First-principles data

radium tin oxide (RaSnO3) (space group Pm-3m) | PBEsol | volume: 14.5 Å³ per atom
hafnium vanadium gallium nitride (HfV3Ga2N2) (space group P3m1) | r2SCAN+rVV10 | calculated band gap: 0.00 eV
NiAl2 intermetallic (space group P-62m), at the lattice parameters of IrAl2 | r2SCAN | mean distance to the nearest neighbour: 2.562 Å | mean distance from the Ni site to its 11 nearest neighbours: 2.677 Å
ordered Mg0.5Cd0.5S (space group P4/mmm) | HSEsol | lowest optical phonon at the zone centre (negative if imaginary): 82.53 cm⁻¹
In2AlGaN3Sb (space group Cm) | r2SCAN | lowest optical phonon at the zone centre (negative if imaginary): 63.30 cm⁻¹
ordered Ge0.25Si0.75 (space group R3m) | PET-OMAD-S (machine-learned potential) (remark: without LO-TO splitting) | top optical phonon: 489 cm⁻¹ [measured: Ge0.25Si0.75 (diamond-type random alloy, Fd-3m): highest zone-centre phonon = 502 cm⁻¹ (film, 300 K, Raman scattering)]
ScAl4Sb3P2 (space group P1) | PBEsol | bulk modulus: 60 GPa
Ti3W5 intermetallic (space group Cmmm) | HISS | calculated band gap: 0.00 eV